Computed values

At the DFT (PBEsol) level, 2H-zinc(II) sulfide (B4-type starting model) shows a volume of 19 Å³/atom. In the lab, it shows a volume of 19.81 Å³/atom (diffraction).